{"formula": "Sr2PCl", "sg": "R-3m", "xc": "LDA", "volume [Å³/atom]": 27.6}
{"formula": "Ba2SrCaTe4", "sg": "Cmmm", "xc": "HSE", "volume [Å³/atom]": 39.6}
{"formula": "chalcopyrite-type ZnGeP2", "case": "(110) plane strained biaxially by -1%", "xc": "GGA-PBEsol", "volume [Å³/atom]": 19.4, "expt.": "unstrained ZnGeP2 (I-42d): volume 20.05 Å³/atom (diffraction)"}
{"formula": "Ca2HgF6", "sg": "Immm", "case": "(001) plane strained biaxially by -2.4%", "xc": "r²SCAN", "volume [Å³/atom]": 13.4}
{"formula": "KLi2P", "sg": "R-3m", "xc": "GGA-PBEsol", "volume [Å³/atom]": 21.6}
{"formula": "AgNiP", "sg": "F-43m", "xc": "LAK", "volume [Å³/atom]": 15.9}
{"formula": "Cu5InSb", "sg": "P4/mmm", "xc": "r2SCAN+rVV10", "volume [Å³/atom]": 15.2}
{"formula": "Ga3P2As", "sg": "P3m1", "xc": "GFN1-xTB (tight binding)", "volume [Å³/atom]": 23.0}
{"formula": "RuAl2", "sg": "I4/mmm", "case": "+1.5% uniaxial strain along [001]", "xc": "PET-OMAD-S (machine-learned potential)", "volume [Å³/atom]": 13.8}
{"formula": "Y2GeCl2", "sg": "C2/m", "xc": "r2SCAN+D3(BJ)-ATM", "volume [Å³/atom]": 26.4}
{"formula": "CdZn7O8", "sg": "P3m1", "xc": "PET-MAD-S 1.6+D3(BJ) (machine-learned potential)", "volume [Å³/atom]": 12.2}
{"formula": "CaAuAg", "sg": "Imma", "xc": "r²SCAN", "volume [Å³/atom]": 21.5}